DFT results

According to r2SCAN, Hf2GeSiO8 (I-4m2) has an incompressibility of 229 GPa.

According to the study of doping limits (r2SCAN+rVV10, against HSE06's band edges), Zn3BeS4 (I-42m) has an E_pin(p-type) − E_VBM of -0.26 eV and an E_C − E_F at the n-type doping limit of 0.78 eV.

According to r2SCAN, Sc3SiSb (P4/nmm, #129) has a ρ_calc of 4.23 g/cc, a ΔE vs. competing phases of 108 meV per atom, a cohesive energy of 4.66 eV per atom and a density of states at the Fermi level of 0.39 per eV per atom.

According to r2SCAN, the (110) surface plane of Ca3Cd(O2)4 (P2, #3) (remark: may be polar) has a surface energy σ of 1.10 J/m2.

According to r2SCAN+U, CaFeMoSb2(PO4)6 (R3, #146) (remark: the magnetic order is undecided) has a magnetic energy difference ΔE = E_other − E_FM (lowest-energy other order) of -2 meV per magnetic atom.

According to r2SCAN, the (10-2) surface plane of Fe2RuAl2Si3 (P-1, #2) has a surface energy σ of 1.78 J/m2.

According to r2SCAN, Na2O (Fm-3m) has a mean atomic volume of 13.8 Å3/atom. In the lab, it shows a volume of 14.25 Å³/atom (diffraction).

At the r2SCAN level, CuNi40IrTe32 (Pm) (remark: the magnetic order is undecided) shows a highest magnetic moment on any atom of 0.54 μB.

According to r2SCAN+rVV10, Tl3Sb (P63/m, #176) (no spin) has a formation energy from the elements of -0.04 eV per atom.

According to r2SCAN+rVV10, AlV2O6F·2H2O (C2/m) has a ρ_calc of 2.98 g/cc, a ΔE vs. competing phases of 6 meV per atom and a cohesive energy of 5.10 eV per atom.

According to r2SCAN+rVV10, the (10-11) surface of PbLa6HfO12 (R-3) (remark: about 0.7 eV more on a face of like energy) has a semi-local DFT ionization potential (IP) of 3.95 eV and an electron affinity (semilocal DFT) of 0.78 eV.

According to HSE06, Li2Ag4Ca3Mg3F18 (P4/mmm, #123) has a calculated min. direct gap of 4.48 eV.

According to LDA, GeSe (Pnma, #62) has a magnetization M of 0.00 μ_B/atom.

According to B3LYP, cubic BaSnO3 has a mean atomic volume of 14.5 Å3/atom. Measurements on BaSnO3 (Pm-3m) find a volume of 13.87 Å³/atom (diffraction).

At the r2SCAN+rVV10 level, BaAgCuGeS4 (I-4, #82) shows a magnetization M of 0.00 μ_B/atom.

At the r2SCAN level, La31SnO32Se8S16 (Pmm2, #25) shows a formation energy from the elements of -3.07 eV per atom.

At the r2SCAN level, PdCu3Zn2 (C2) (no spin) shows a mean atomic volume of 12.7 Å3/atom.

According to r2SCAN, La4Si4O5N6 (P213, #198) has a mean atomic volume of 14.5 Å3/atom.

According to the study of a defect (r2SCAN, against HSE06's band edges), a Be-on-B substitution in wurtzite BP has an energy of formation of the defect with the Fermi energy at the gap centre, in the growth limit that favours it of 0.56 eV.

At the r2SCAN level, a dilute Cu impurity in Ta4BC3 (Cmcm, #63) shows an E_sol(Cu) of 2.00 eV, a dissolution energy of copper at saturation of 2.00 eV, a lattice volume change per dissolved copper atom of 7.3 Å^3 and a ΔH_sol(saturation) − ΔH_sol(elemental reference) of 0.00 eV.

According to r2SCAN, YCoSi2 (P63/mmc, #194) has an incompressibility of 135 GPa.

According to the study of a defect (r2SCAN, against HSE06's band edges, with one trapped carrier's self-interaction removed), Cd on In's site in In3RhO6 (Ia-3) has an energy of formation of the defect with the Fermi energy at the gap centre, in the growth limit that favours it of 1.07 eV.

At the r2SCAN level, Sn2GeO4 (P42/mbc, #135) shows a ρ_calc of 6.03 g/cc, a ΔE vs. competing phases of 61 meV per atom and a cohesive energy of 4.65 eV per atom.

According to r2SCAN, VO2F (Cc) has an incompressibility of 29 GPa.

According to r2SCAN, Mg3V3O8 (R-3m, #166) has a ρ_calc of 4.01 g/cc, a ΔE vs. competing phases of -1 meV per atom and a cohesive energy of 5.80 eV per atom.

At the r2SCAN level, Ti3RuO8 (Immm) shows a mean atomic volume of 10.5 Å3/atom.

According to r2SCAN+rVV10, with faces that a learned potential relaxed and DFT didn't, BaCu2O4 (P4/mnc, #128) has a formation energy of a 5 nm nanoparticle from MLIP-relaxed slabs (no DFT relaxation) of -1.316 eV per atom.

According to r2SCAN, the (10-12) surface plane of Sc3NiPt2 (P-3m1, #164) (no spin) has an E_vac − E_F of 3.62 eV.

According to r2SCAN+U, Na2Ni7O14 (R-3, #148) has a mean atomic volume of 11.6 Å3/atom.

At the vdW-DF3-opt2 level, WS2 (P-62c, #190) shows a magnetization M of 0.00 μ_B/atom.

At the r2SCAN level, SrBe2N2 (P4/mbm, #127) shows a modulus of rigidity of 70 GPa and an elastic modulus of 174 GPa.

At the r2SCAN level, Sr3NTe (Pm-3m, #221) shows a ρ_calc of 4.78 g/cc, a ΔE vs. competing phases of 157 meV per atom, a cohesive energy of 3.56 eV per atom and a density of states at the Fermi level of 0.37 per eV per atom.